First-principles data

Fe<sub>6</sub>Ge<sub>2</sub>P [P-62m, #189], neutral Ge monovacancy (V<sub>Ge</sub>), supercell of 27 atoms by DFT-PBEsol -> average outward breathing displacement of the defect's nearest neighbours -0.097 Å, displacement d<sub>max</sub> of the most displaced host atom 0.129 Å
ScInZnSe<sub>3</sub> [P2<sub>1</sub>/m, #11] by DD-RSH-CAM -> calculated maximum gap around the Fermi energy 1.638 eV, calculated ε(lowest unoccupied) − ε(highest occupied) 1.638 eV
SrMg2Ag [Cmcm], (001) surface, 12.6 Å film by DFT-HSE06 (remark: doubtful: it includes the strain energy of another functional's geometry) -> surface energy per unit area 0.8 J/m^2
FeCoSi [Pnma, #62] by DFT-PBEsol -> a-axis lattice constant 4.802 Å, b lattice parameter 3.718 Å, length of lattice vector c 7.040 Å; vs experiment: a = 4.942, b = 3.776, c = 7.172 Å (powder, Guinier X-ray diffraction, on the paper's own axes)
BaCa<sub>4</sub>Mg [P4/mmm, #123], Pb dopant on a Mg site (Pb<sub>Mg</sub>), substituted fraction x = 1/4 by DFT-r2SCAN -> D(E) averaged from about 0.4 eV below to about 0.4 eV above E<sub>F</sub> 1.040 states/eV per atom
V<sub>2</sub>Ru<sub>3</sub>Fe<sub>3</sub> [R3m, #160], Cr dopant on a vanadium site (Cr<sub>V</sub>) (14-fold site), substituted fraction x = 1/8 by PET-OMat-S (machine-learned potential) -> substitutional energy 0.9 eV
MgZr2Ti [P4/mmm], neutral Ti interstitial, 36-atom cell by DFT-HSE06 -> D(E) averaged from about 0.4 eV below to about 0.4 eV above E<sub>F</sub> 0.619 states/eV per atom
ordered InP<sub>0.25</sub>As<sub>0.25</sub>Sb<sub>0.5</sub> [P-4m2, #115] by DFT-r2SCAN -> a-axis lattice constant 4.443 Å, length of lattice vector c 12.57 Å
Hf<sub>2</sub>S (dihafnium sulfide) [P6<sub>3</sub>/mmc, #194] by PET-OMat-S (machine-learned potential) -> volume 19 Å³/atom
ZrCoNiSn [F-43m, #216] by DFT-r2SCAN -> heat of formation -0.3 eV/atom
MoPt<sub>5</sub> [P-62m, #189], (10-10) surface plane, film thickness 12.4 Å by DFT-HSE06 -> calculated band-gap energy 0.0 eV
delta-AuSn [P63/mmc], Mo substituting for Au, 1 in 16 by GAM (remark: doubtful: it includes the strain energy of another functional's geometry) -> substitutional energy 2.1 eV